Formula; Symmetry; Case; Functional; Remark; Result; experiment
LaThNiN; Cmcm; (130) surface plane, NM calculation; LDA; perhaps lowered by a distortion; surface energy 1.36 J/m²; -
LaNi2P2; I4/mmm; (103) surface plane, NM calculation; r2SCAN; -; surface energy 0.86 J/m²; -
La12RuIr6; R-3; (0001) surface; the study of adsorption in HSE06 (starting from r2SCAN's structures); -; "adsorption energy of C by HSE06 2.76 eV; adsorption energy of CH3 by HSE06 0.52 eV; adsorption energy of C less that of CH3 by HSE06 2.25 eV"; -
MgAl2C2; P63mc; -; r2SCAN; -; net moment 0.00 μB per atom; -
LiMgMo2N4; P-3m1; (0001) surface plane, slab: large; RPBE; -; adsorption energy of H by RPBE -1.29 eV; -
α-cesium molybdate; Pnma; -; r2SCAN+U+rVV10; -; "shear modulus 11 GPa; Young's modulus 28 GPa"; -
CeRh2As; Pnma; -; r2SCAN; the magnetic order is undecided; "largest atomic moment 0.54 μB; magnetisation 0.09 T; size of the spin polarisation at Fermi level 62 %; lead of parallel spins over the best other order 1 meV per magnetic atom"; -
Ba5Ni2Bi; I4/mcm; (112) surface plane; r2SCAN; -; surface energy 0.34 J/m²; -
InGa3As3P; Pmn21; interstitial H; the study of a defect (r2SCAN+rVV10, against HSE06's band edges); -; defect's formation energy in mid-gap, under the growth that favours it 2.04 eV; -
ZnAl2GeAs4; I-42m; (110) surface plane; r2SCAN; -; surface energy 0.78 J/m²; -
Sc2TaNbSi4O16; P-4m2; -; r2SCAN; -; "density 4.89 g/cm³; cohesive energy 6.79 eV/atom"; -
Rb2S2 (rubidium disulfide); P-62m; -; r2SCAN+rVV10; -; volume 33.8 Å³ per atom; Rb2S2 (R-3m): volume 39.38 Å³/atom (diffraction)
Cu16InB15S32; P-4; -; B3LYP; -; computed band gap 3.44 eV; -
MgHg2CdGe2Si2P8; P-4; carriers: holes; a model fitted to full electron-phonon transport (PBEsol, on bands fitted to HSE06's, with spin-orbit coupling); not converged; best power factor with holes, as a mean over directions, by a model fitted to full matrix elements 11 μW/(cm K²); -
Y3Fe3Sc2O12 garnet; -; (110) surface plane; r2SCAN+U; -; ionization potential 4.30 eV; -
SrCoAl; P4/nmm; -; r2SCAN; -; "shear modulus 26 GPa; Young's modulus 63 GPa"; -
HgZn6O7; P63; -; r2SCAN+rVV10; -; volume 12.3 Å³ per atom; -
GeSi11As; Cm; -; an optimally tuned hybrid (PBE-based, with a spin-orbit correction); -; computed excess of the least direct gap over the band gap, by the optimally tuned hybrid 0.11 eV; -
ZnAlSe2; P-3m1; -; G₀W₀@r2SCAN (with r2SCAN's spin-orbit coupling added); -; "computed least direct gap by G0W0 with spin-orbit coupling 2.47 eV; computed excess of the least direct gap over the band gap by G0W0 with spin-orbit coupling 0.26 eV"; -
TaNiAl; Cmcm; -; r2SCAN; -; "density 10.66 g/cm³; energy above competing phases -1 meV/atom; cohesive energy 5.89 eV/atom; states at Fermi level 0.48 per eV per atom"; -
InV3O9; C2/c; -; r2SCAN; -; bulk modulus 33 GPa; -
Ni3PdAu2; C2/m; -; r2SCAN; -; volume 13.9 Å³ per atom; -
Cu3Hg4Ga; P4/mmm; (210) surface plane; r2SCAN; perhaps lowered by a distortion; surface energy 0.40 J/m²; -
LaCdPSe; P-3m1; -; r2SCAN+rVV10; -; energy of formation -1.31 eV per atom; -
BaYScTe4; Pnma; -; HSE06; -; computed least direct gap 1.30 eV; -
barium tungstate-II; -; -; r2SCAN; -; energy of formation -2.84 eV per atom; BaWO4 (I41/a): formation enthalpy -407 kcal/mol (298 K)
La8PdTa6WO32; P1; (001) surface; r2SCAN; -; surface energy 1.10 J/m²; -
PbS2 (lead(IV) sulfide); I4/mcm; (112) surface plane; r2SCAN+rVV10; -; surface energy 0.42 J/m²; -
SrNb2O6; P21/c; neutral Nb vacancy; r2SCAN; -; change of the net moment by a vacancy 1 μB; -
Tl2Ta4O11; R-3c; -; HSE06; -; volume 12.6 Å³ per atom; -
Tl4Sr8PdNb10WO40; Pm; -; r2SCANh; -; volume 14.5 Å³ per atom; -
LiSn2Te3; P-3m1; -; r2SCAN+rVV10; -; "density 6.05 g/cm³; energy above competing phases 14 meV/atom; cohesive energy 3.15 eV/atom; states at Fermi level 0.42 per eV per atom"; -